DFT results

Ir4La2Si4ON (space group No. 123) was studied in r²SCAN, where its heat of formation equals -1.4 eV/atom.

Within r²SCAN, ordered Ta0.5Nb0.5Mo (space group No. 47) (biaxially strained by -3% in the (010) plane) is found to have a volume of 16 Å3/atom.

Within r²SCAN, Al5NbTa2 (space group No. 139) is found to have a C33 of 206.3 GPa, a C44 of 112.9 GPa and a ν_H of 0.281.

AgC4N3 (space group No. 46) was studied in DSH, where its computed direct band gap equals 6.108 eV.

Ti2MoCu6 (space group P6/mmm) (at 4.5 GPa) was studied in rVV10, where its density of states N(E) averaged over approximately E_F ± 0.2 eV equals 0.387 states/eV per atom.

Within r²SCAN, Al5Co4Mo (space group No. 123) is found to have a heat of formation of -0.5 eV/atom.

Ga4Ba3Ge2 (space group No. 12) (biaxially strained by +0.75% in the (001) plane) was studied in MACE-MPA-0 (machine-learned potential), where its volume equals 29 Å3/atom.

FeGeOS (space group No. 129) was studied in rev-vdW-DF2, where its magnetization M equals 0.8 μ_B/atom.

Within PBEsol, CoRu5 (space group No. 65) is found to have a volume of 13 Å3/atom.

Within rev-vdW-DF2, Pt2Ta2HfS10 (space group No. 12) (biaxially strained by +4.5% in the (001) plane) is found to have a volume of 21 Å3/atom.

Within HSEsol, chalcopyrite AgGaS2 (space group I-42d) (+1% uniaxial strain along [100]) is found to have a computed direct band gap of 2.133 eV. In the lab, unstrained AgGaS2 (I-42d) shows a band gap of 2.64 eV (optical absorption edge).

Within HSE06, VHf3S2Se6 (space group No. 156) is found to have a magnetization M of 0.1 μ_B/atom.

Within r2SCAN+D3(BJ), VOBr2 (space group No. 71) (AFM, alternating (001) planes) is found to have a maximum site-projected spin moment of 1.118 μ_B and an energy relative to the ferromagnetically initialized configuration of -0.39 meV per V atom.

Within rev-vdW-DF2, Hf2Sn2SSe7 (space group P3m1) is found to have an average electron effective mass of 0.42 mₑ.

MnP-type PdGe (space group Pnma) (-2.4% biaxial strain in the (001) plane) was studied in r²SCAN, where its density of states N(E) averaged over approximately E_F ± 0.2 eV equals 0.267 states/eV per atom, its strain energy equals 11.83 meV/atom and its mean biaxial stress (tension positive) equals -4.806 GPa.

Au3MnTi4 (space group No. 123) was studied in v2-sregTM, where its density of states N(E) averaged over approximately E_F ± 0.2 eV equals 0.748 states/eV per atom, its spin polarization around the Fermi energy equals 10.50 % and its maximum site-projected spin moment equals 0.661 μ_B.

Ga4C3 (space group No. 166) was studied in PBEsol, where its C33 equals 258.4 GPa, its C44 equals 89.91 GPa, its ν_H equals 0.218, its polycrystalline longitudinal sound velocity equals 6.816 km s⁻¹, its transverse elastic wave velocity in the polycrystal equals 4.093 km s⁻¹ and its Debye temperature (elastic) equals 584.6 K.

Bi2MgCaRb2 (space group No. 115) was studied in PBEsol (remark: doubtful), where its static dielectric constant ε_0 equals 14.

Within r²SCAN, HfOS (space group P213) (-1.5% uniaxial strain along [001]) is found to have a static dielectric constant ε_0 of 15.

Within MACE-MPA-0 (machine-learned potential), BiIn3Au2Ni10 (space group No. 47) is found to have a heat of formation of 0.0 eV/atom.

Within rev-vdW-DF2, PtTa2S2Se4 (space group P3m1) is found to have a density of states N(E) averaged over approximately E_F ± 0.2 eV of 0.767 states/eV per atom.

Within PBEsol, Sc2Fe6N (space group No. 123) (same cell size and shape as Fe6Ga2N) (remark: doubtful) is found to have a density of states N(E) averaged over approximately E_F ± 0.2 eV of 0.957 states/eV per atom.

Mo2W3Ta3 (space group No. 35) was studied in HSE06, where its heat of formation equals -0.1 eV/atom.

C9H6FeO8 (space group No. 2) was studied in r2SCAN+D3(BJ) (remark: doubtful), where its a-axis lattice constant equals 6.305 Å and its c equals 10.63 Å.